Calculated properties

DFT-PBEsol predicts that NiCo<sub>2</sub>TiSi<sub>2</sub> in Pmc2<sub>1</sub> (uniaxial strain ∥ [100]: +3%, transverse dimensions constant) has a density of states within about 0.4 eV of the Fermi level of 0.729 states/eV per atom and a uniaxial stress, positive in tension of 8.210 GPa. SCAN predicts that hafnia in P4<sub>2</sub>/nmc has a calculated smallest direct gap of 5.185 eV. In the lab, HfO2 (phase not stated) shows a smallest direct gap of 5.9 eV. PBE+D3(BJ) gives WSSe in P-3m1 (remark: without LO-TO splitting) a highest zone-center phonon frequency of 421 cm⁻¹. Experiment gives WSSe (P3m1) a highest zone-centre phonon of 422 cm⁻¹ (film, 1 layer, 10 K, Raman). DFT (LDA) predicts that TiZrMn<sub>2</sub>O<sub>6</sub> in R3 ((0001) plane strained biaxially by +0.75%) has a strain normal to the (0001) plane of -0.784 %. MEAM (force field) gives Al<sub>7</sub>Co in Pmmm (ε<sub>biax</sub> = +1.5% in the (001) plane, all other strains zero) an energy relative to the unstrained cell of 4.436 meV/atom and a mean in-plane stress, positive in tension of 2.998 GPa. DFT-PBE predicts that AlScYN<sub>3</sub> in C2/m (under 1.5 GPa) has a volume of 11.7 Å³ per atom. DFT-PBEsol predicts that Zn<sub>6</sub>HfSrGe<sub>3</sub> in P-6 has a density of states within about 0.4 eV of the Fermi level of 0.266 states/eV per atom. DFT-PBEsol gives zinc blende cuprous chloride (initialized in the R3m phase) a calculated smallest direct gap of 0.550 eV. When CuCl (F-43m) is measured, the band gap is 3.4 eV (direct). PET-OMat-S (machine-learned potential) predicts that ScAuO<sub>2</sub> in P6<sub>3</sub>/mmc ((0001) plane strained biaxially by +1.5%) has an energy relative to the unstrained cell of 3.546 meV/atom and a mean in-plane stress, positive in tension of 2.705 GPa. PET-OMat-S (machine-learned potential) gives Bi<sub>2</sub>HfCd in R-3m a volume of 28.4 Å³ per atom. PBE0 gives SnSi<sub>3</sub> in P-4m2 ((001) plane strained biaxially by +3%) a calculated band gap of 1.54 eV. PET-OMat-S (machine-learned potential) gives InAlPAs in P3m1 a formation energy of -0.34 eV per atom. PET-OMat-S (machine-learned potential) gives a 2D form of germanium monoselenide a lowest optical phonon at the zone centre (negative if imaginary) of 68.57 cm⁻¹. DFT (LDA) gives titania in Fd-3m (remark: without LO-TO splitting) a highest zone-center phonon frequency of 1011 cm⁻¹. In the lab, TiO2 (rutile, P42/mnm) shows a highest zone-centre phonon of 826 cm⁻¹ (B2g, highest Raman-active mode). DFT-PBEsol gives cubic SrHfO3 in Pm-3m (at 4.5 GPa) a calculated band gap of 3.78 eV. Measurements on SrHfO3 (cubic perovskite, Pm-3m) at ambient pressure find a band gap of 6.1 eV. DFT-PBEsol predicts that cerium monosulfide in Fm-3m has a mean Fermi velocity of 1.433 10⁵ m/s, a shear modulus (Hill average) of 55.20 GPa, a Young's modulus (Hill average) of 139.9 GPa, an elastic constant C11 of 272.0 GPa, an elastic constant C12 of 14.42 GPa and an elastic constant C44 of 28.70 GPa. DFT-PBEsol predicts that β-lithium aluminide ((111) plane strained biaxially by -2%) (remark: without LO-TO splitting) has a highest zone-center phonon frequency of 400 cm⁻¹. PET-OMat-S (machine-learned potential) predicts that Ti<sub>3</sub>ZrO<sub>8</sub> in C222 (uniaxially strained by +1.5% along [001]) has a volume of 12.5 Å³ per atom. optB88-vdW gives ZrCl4 in P2/c (-2% uniaxial strain along [100]) a volume of 25.6 Å³ per atom. In experiments on unstrained ZrCl4 (P2/c), the volume is 27.82 Å³/atom (diffraction). Stillinger-Weber (force field) gives ZnCd<sub>2</sub>S<sub>2</sub>Se in P3m1 a bulk modulus of 67 GPa. PET-OMat-S (machine-learned potential) predicts that α-NaFeO2-type HfSrN<sub>2</sub> has a volume of 14.4 Å³ per atom. HSE06@PBE gives strontium hydride fluoride in F-43m ((001) plane strained biaxially by -0.75%) a calculated smallest direct gap of 5.941 eV. WC predicts that Al<sub>2</sub>CoNi<sub>2</sub>Pt in P4mm has a density of states within about 0.2 eV of the Fermi level of 0.848 states/eV per atom, a spin polarisation near the Fermi level of -42.66 % and a largest spin moment on one atom of 1.204 μB. PBE+D3 gives wurtzite magnesium telluride in P6<sub>3</sub>mc a static dielectric constant of 7.8. Experimentally, MgTe (P63mc) has a static permittivity of 6.1 (β, wurtzite). DFT (LDA) predicts that CuBiSeO in P4/nmm (under 4 GPa) has a volume of 16.1 Å³ per atom. PBE+D2 predicts that orthorhombic germanium monosulfide ((100) plane strained biaxially by +3%) has a calculated band gap of 1.33 eV. In the lab, unstrained GeS (Pnma) shows a band gap of 1.65 eV. GW (G₀W₀@PBE) predicts that Mg4As2Te in P-6m2 has a calculated band gap of 1.49 eV. PBE+D3(BJ) predicts that NbWS<sub>2</sub>Se<sub>2</sub> in P3m1 (ε<sub>biax</sub> = +3% in the (0001) plane, all other strains zero) has a density of states within about 0.2 eV of the Fermi level of 0.496 states/eV per atom, an energy relative to the unstrained cell of 23.78 meV/atom and a mean in-plane stress, positive in tension of 6.448 GPa. rev-vdW-DF2 gives InGaNBi in P3m1 a formation energy of 0.12 eV per atom. PBE+D3(BJ) gives HfSnS<sub>4</sub> in P-3m1 (in the SnPtS<sub>4</sub> lattice) a lowest optical phonon at the zone centre (negative if imaginary) of 43.56 cm⁻¹. PET-OMAD-S+D3(BJ) (machine-learned potential) predicts that Ga<sub>6</sub>Te<sub>2</sub>Se<sub>3</sub>S in Cm (remark: without LO-TO splitting) has a highest zone-center phonon frequency of 324 cm⁻¹. DFT-PBEsol predicts that GaCu<sub>3</sub>Ni<sub>3</sub>Ta in Pmmm (under 8 GPa) has a volume of 11.6 Å³ per atom.